r2SCAN gives Fe2ReIn (space group Cmcm) a volume per atom of 15.9 Å³/atom.
HSE06 predicts that NaS4SiSr4 (space group P-42m) has a calculated energy gap of 0.70 eV.
r²SCAN+U gives Li2MnO4Ti (space group Imma) a largest atom-resolved magnetic moment of 4.12 μ_B, a magnetization of 0.00 T and a magnetic energy difference ΔE = E_other − EFM (lowest-energy other order) of -34 meV per magnetic atom.
r2SCAN predicts that Sr16AcBi8Sc7O48 (space group P-1) has a net magnetic moment μ of 0.00 μB/atom.
r2SCAN gives CaMgZr2N4 (space group R3m) a modulus of elasticity in shear of 73 GPa and a modulus of elasticity of 191 GPa.
the study of adsorption in HSE06 (starting from r²SCAN's structures) gives the (010) facet of BiZr3 (space group Cmcm) a H adsorption energy (HSE06) of -0.25 eV.
r²SCAN+rVV10 gives As2Ba3GaNaTe2 (space group P21/c) a net magnetic moment μ of 0.00 μB/atom.
r²SCAN+rVV10 gives cinnabar-type HgSe (space group P3121) a volume per atom of 26.1 Å³/atom. Experimentally, HgSe (F-43m) has a volume of 28.07 Å³/atom (diffraction).